According to PET-OMat-S (machine-learned potential), hafnium tin silicide (Hf$_5$SnSi$_2$) [I4/mcm] has a heat of formation of -0.62 eV per atom. According to DFT-r2SCAN, OsPSb [Pmn2$_1$] has a heat of formation of -0.29 eV per atom. According to AM05, Sc2B3N5 [I-4m2] (remark: doubtful: it includes the strain energy of another functional's geometry) has a heat of formation of -1.10 eV per atom. In the lab, InNi3 (P63/mmc) shows a formation enthalpy of -46.93 kJ/mol, or -0.1216 eV/atom (298.15 K, experimental value quoted from Schmid). At the TM level, L12 InNi$_3$ (in the ferromagnetic phase) (remark: doubtful: it includes the strain energy of another functional's geometry) shows a heat of formation of -0.09 eV per atom. At the N12 level, hafnium silicide (Hf$_3$Si$_2$) [P4/mbm] shows a heat of formation of -1.03 eV per atom. At the DFT-PBEsol level, strontium lead tin oxide (Sr$_3$PbSn$_2$O$_9$) [P-3m1] shows a heat of formation of -2.10 eV per atom. According to DFT-HSE06, Au7In2Ga2 [C2/m] has a heat of formation of -0.15 eV per atom. According to DFT-PBEsol, hafnium zirconium cobalt antimonide (Hf$_3$Zr$_3$CoSb$_2$) [P-62m] has a heat of formation of -0.62 eV per atom.